Calculated properties

Ni3Al (P63/mmc) / revPBE / D(E) averaged from about 0.2 eV below to about 0.2 eV above EF: 0.955 states/eV per atom / near-EF spin polarization: -45.77 % / largest atomic spin magnetic moment: 0.191 μB [experiment: Ni3Al (cubic Cu3Au type (L1_2), Pm-3m): ordered moment = 0.075 μB (for Ni, magnetisation)]
Co2PdPtCu4 (P4mm) / PW91 / D(E) averaged from about 0.2 eV below to about 0.2 eV above EF: 0.743 states/eV per atom / near-EF spin polarization: -50.26 % / largest atomic spin magnetic moment: 1.807 μB